DFT results

With AM05, we obtain for the (001) surface of PbCrO4 (space group P21/c) (6.9 Å film) (remark: doubtful) a calculated direct band gap of 2.023 eV. As measured, bulk PbCrO4 (monazite, monoclinic P21/n, P21/c) has a band gap of 2.3 eV (optical absorption).